tetragonal In7AuBa2 (space group P4mm) was studied in r2SCAN, where its mean atomic volume equals 29.0 Å^3/atom.
Within r2SCAN, Rh4Cu15Au (space group P4/mmm) is found to have a mean atomic volume of 12.3 Å^3/atom.
monoclinic TaK2Br2Cl4 (space group C2/m) was studied in r2SCAN+rVV10, where its mean atomic volume equals 28.0 Å^3/atom.
Within r2SCAN, BaCoZn2Ge (space group P4/mmm) is found to have a mean atomic volume of 20.7 Å^3/atom.
orthorhombic Pd5Ba2As3 (space group Ibam) was studied in r2SCAN, where its mean atomic volume equals 21.2 Å^3/atom.
Mg3Mn5O4(BO3)4 (space group P1) was studied in r2SCAN+U, where its mean atomic volume equals 9.9 Å^3/atom.
monoclinic CaNTe (space group P21/c) was studied in r2SCAN+rVV10, where its mean atomic volume equals 29.6 Å^3/atom.
Within r2SCAN, orthorhombic Fe6MnSi (space group Cmmm) is found to have a mean atomic volume of 11.6 Å^3/atom.
Within r2SCAN, rhombohedral AuCoGe2 (space group R-3m) is found to have a mean atomic volume of 16.1 Å^3/atom.
Within r2SCAN+U+rVV10, trigonal VTaBr6 (space group P-31m) is found to have a mean atomic volume of 28.7 Å^3/atom.
Within r2SCAN+rVV10, cubic Ba3SbO (space group Pm-3m) is found to have a mean atomic volume of 31.0 Å^3/atom.
Within r2SCAN+U, Rb2LiFeCl6 (space group Fm-3m) is found to have a mean atomic volume of 24.6 Å^3/atom.
GdYN2 (space group R-3m) was studied in r2SCAN, where its mean atomic volume equals 15.0 Å^3/atom.
Rb2TeI2Br4 (space group I4/m) was studied in r2SCAN+rVV10, where its mean atomic volume equals 37.0 Å^3/atom.
Within r2SCAN, monoclinic AmAl4Pr3O12 (space group C2) is found to have a mean atomic volume of 10.7 Å^3/atom.
orthorhombic Ca2GeP2 (space group Cmc21) was studied in r2SCAN, where its mean atomic volume equals 22.5 Å^3/atom.
monoclinic C13H14N2O2S (space group P21) was studied in r2SCAN+rVV10, where its mean atomic volume equals 9.4 Å^3/atom.
orthorhombic InTi6Sb (space group Amm2) was studied in r2SCAN, where its mean atomic volume equals 18.0 Å^3/atom.
hexagonal In3PtRh2Mg3 (space group P-62m) was studied in r2SCAN, where its mean atomic volume equals 17.7 Å^3/atom.
Within r2SCAN+rVV10, monoclinic PaLi2I8 (space group C2/m) is found to have a mean atomic volume of 41.8 Å^3/atom.
Within r2SCAN, orthorhombic Zn2Au3Pd7 (space group Fmmm) is found to have a mean atomic volume of 15.3 Å^3/atom.
LuNbN2 (space group P63/mmc) was studied in r2SCAN, where its mean atomic volume equals 11.7 Å^3/atom.
Within r2SCAN+rVV10, triclinic C20H26Cl6N6O4Pu (space group P-1) is found to have a mean atomic volume of 10.8 Å^3/atom.
Within r2SCAN+U, monoclinic VOF (space group P21/c) is found to have a mean atomic volume of 10.2 Å^3/atom.
Within r2SCAN, monoclinic In3Nb2Zr4C3 (space group C2/c) is found to have a mean atomic volume of 17.4 Å^3/atom.
tetragonal InAsO4 (space group I41/a) was studied in r2SCAN, where its mean atomic volume equals 10.9 Å^3/atom.
tetragonal Cu2S (space group P43212) was studied in r2SCAN, where its mean atomic volume equals 14.6 Å^3/atom. Measurements on it find a volume of 15.02 Å³/atom (diffraction).
H5As3O10 (space group P-1) was studied in r2SCAN+rVV10, where its mean atomic volume equals 9.9 Å^3/atom. In the lab, it shows a volume of 10.29 Å³/atom (diffraction).
Within r2SCAN, orthorhombic FeNb3B7 (space group Cmcm) is found to have a mean atomic volume of 9.0 Å^3/atom.
Within r2SCAN, orthorhombic RhMnMg2As2 (space group Ibam) is found to have a mean atomic volume of 17.0 Å^3/atom.
Within r2SCAN+U, monoclinic UCs3Br2Cl6 (space group C2/m) is found to have a mean atomic volume of 40.8 Å^3/atom.
Within r2SCAN, rhombohedral ZnFe8Hf3 (space group R3m) is found to have a mean atomic volume of 14.0 Å^3/atom.